DFT results

Crystal; Space group; Case; observed; Method; Remark; Result
HfSi2Ge3; No. 8; -; -; PET-OMAD-S (machine-learned potential); -; wavenumber of the lowest-lying optical phonon at the Brillouin zone centre (negative if imaginary) 37.05 cm⁻¹
InP; R-3m; -; -; r²SCAN; -; energy difference ΔE with respect to the zincblende phase 127.9 meV per atom
RbCaInP2; No. 115; (001) plane strained biaxially by -1.2%; -; MACE-MPA-0 (machine-learned potential); -; wavenumber of the lowest-lying optical phonon at the Brillouin zone centre (negative if imaginary) 44.10 cm⁻¹
VSi3C4; P3m1; -; -; PET-OMAD-S (machine-learned potential); without LO-TO splitting; highest Γ-point phonon frequency 884 cm⁻¹
2H-SnS2; P-3m1; +2.25% shear strain between [11-20] and [0001]; -; PBE+D3(BJ); -; wavenumber of the lowest-lying optical phonon at the Brillouin zone centre (negative if imaginary) 198.9 cm⁻¹
Rh3Co3Al2; No. 187; -; -; r²SCAN; -; "density of states N(E) averaged over approximately EF ± 0.2 eV 0.645 states/eV per atom; spin polarization P close to the Fermi level -46.69 %; maximum local spin moment 1.987 μ_B"
Al6PAs3Sb2; No. 8; pressurized to 4 GPa; -; PBE; -; CBM effective mass 0.34 m₀
AlN; -; -1.6% axial strain in the [0001] direction; -; PET-OMat-S (machine-learned potential); -; wavenumber of the lowest-lying optical phonon at the Brillouin zone centre (negative if imaginary) 237.1 cm⁻¹
PbSi2; No. 156; -; -; LDA; -; volume 25 A^3/atom
AgZn2GaO4; No. 10; -1.2% axial strain in the [001] direction; -; PET-OMat-S (machine-learned potential); -; "strain-induced change in total energy 0.665 meV per atom; uniaxial stress (tension positive) -1.480 GPa"
Sn2Si3C4Ge; No. 160; (0001) plane strained biaxially by +1%; -; PBEsol; -; volume 15 A^3/atom
Sb2Te3; No. 166; pressurized to 3 GPa; Sb2Te3 (R-3m) at ambient pressure: volume = 31.97 Å³/atom (302 K, diffraction); r2SCAN+rVV10; -; volume 31 A^3/atom
HgGeTe2; -; 2D sheet, under an in-plane biaxial strain of +1.2%; -; CHGNet 0.3.0 (machine-learned potential); -; "strain-induced change in total energy 0.445 meV per atom; average in-plane stress σ2D (+ tensile, − compressive) 0.144 N/m"
Sn2Pt2S7Se; No. 8; -3% axial strain in the [010] direction; -; PBE; -; volume 23 A^3/atom
SnWO5; Pmn21; +2.4% uniaxial strain along [001]; -; PET-OMAD-S (machine-learned potential); -; "strain-induced change in total energy 3.456 meV per atom; uniaxial stress (tension positive) 3.250 GPa"
BaPbZr2O6; No. 25; -; -; PBEsol; -; volume 15 A^3/atom
HfZr3; No. 194; (0001) plane strained biaxially by -0.8%; -; PBEsol; doubtful; strain-induced change in total energy 1.490 meV per atom
rutile GeO2; No. 136; -; -; PBEsol; -; CBM effective mass 0.20 m₀
CdZn3S3Se; No. 6; (001) plane strained biaxially by +1.5%; -; PBEsol; -; "longest center-to-vertex distance in the Zn coordination polyhedron 2.481 Å; perpendicular strain ε⊥ along the (001) normal -1.358 %"
Al3GaSb2As2; No. 42; (001) plane strained biaxially by +1.6%; -; MACE-MPA-0 (machine-learned potential); -; "strain-induced change in total energy 3.017 meV per atom; mean in-plane stress (negative in compression) 1.121 GPa"
SnSiO4; No. 65; (010) plane strained biaxially by -1%; -; SevenNet-l3i5 (machine-learned potential); -; "strain-induced change in total energy 4.335 meV per atom; mean in-plane stress (negative in compression) -7.004 GPa"
InAuO; P4/mmm; -; -; MACE-MPA-0 (machine-learned potential); -; formation energy from the elements 0.0 eV/atom
MgFBr; P63/mmc; +2.4% uniaxial strain along [1-100]; -; r²SCAN; -; CBM effective mass 0.39 m₀
CdZn3Se2Te2; No. 6; (001) plane strained biaxially by -1.2%; -; r²SCAN; -; computed bandgap 1.1 eV